YTaBr5Cl3 (P1) | LDA (remark: doubtful) | hole effective mass mh* harmonically averaged over directions: 1.645 m₀
Ru2PtCoAl2 (P4mm), (110) surface, 4.1 Å film | PBE | electronic DOS in a window of about ±0.2 eV centered on the Fermi energy: 1.074 states/eV per atom | spin polarisation near the Fermi level: -6.42 % | maximum site-projected spin moment: 1.153 μB
wolframite-type InNbO₄ | MS2 | theoretical width of the largest electronic gap close to EF: 3.536 eV | theoretical occupied-unoccupied gap: 3.536 eV
Nb3MoCrN5 (P3m1) | r²SCAN | electronic DOS in a window of about ±0.4 eV centered on the Fermi energy: 0.403 states/eV per atom
Si2CGe (P3m1), (11-20) surface, 8.6 Å film | PBE | CBM depth below vacuum: 4.37 eV
C₂SiW (P3m1, No. 156), neutral Si on the C site (next to 4 Si), 32-atom supercell, referenced to the pure elements | revTPSS (remark: doubtful: it includes the strain energy of another functional's geometry) | ΔEf: 3.13 eV
AlBaGe (P6̄m2, No. 187), Sn-for-Al substitution, +2.25% biaxial strain in the (0001) plane (indexed on the ordered cell), 1 in 8 | PBE | electronic DOS in a window of about ±0.4 eV centered on the Fermi energy: 0.542 states/eV per atom
In3PAs2 (P3m1) | HSEsol | theoretical band gap: 0.64 eV [measured: In3PAs2 (alloy, F-43m): band gap 0.7 eV (0 K, transmission edge and photoluminescence)]